DFT results

formula & symmetry & functional & atomic volume [Å³ per atom] & lab value \\
\hline
Pb3O4 & P21/c & rev-vdW-DF2 & 18.9 & Pb3O4 (Pbam): volume 18.17 Å³/atom (140 K, diffraction) \\
V-Au-Ni compound VAuNi$_{4}$ & F$\bar{4}$3m & PET-OMat-S (machine-learned potential) & 12.3 & - \\
BeCd$_{5}$S$_{3}$Te$_{3}$ & Cm & r²SCAN & 27.7 & - \\
gadolinium yttrium scandium oxide Gd$_{3}$YSc$_{4}$O$_{12}$ & Pm & SevenNet-l3i5+D3(BJ) (machine-learned potential) & 12.5 & - \\
GaAlZr$_{10}$Hf$_{2}$Sb$_{4}$ & Imm2 & HSE & 21.8 & - \\
W6Ag & R-3 & EAM (force field) & 16.3 & - \\
Ta-Ti-W-Re compound TaTiW$_{4}$Re$_{8}$ & Amm2 & GGA-PBEsol & 15.2 & - \\
La5ZnPb3 & P63/mcm & HISS & 32.4 & - \\
La$_{8}$P$_{4}$Se$_{2}$S & C2/m & HSE & 28.9 & - \\
SnTiSSe$_{3}$ & Cm & rVV10 & 24.4 & - \\
tantalum silicide TaSi & P2$_{1}$3 & PET-OMat-S (machine-learned potential) & 16.0 & - \\
Ti-Mo-Ni-Rh compound Ti$_{8}$Mo$_{4}$Ni$_{3}$Rh & Pm$\bar{3}$m & GGA-PBEsol & 14.2 & - \\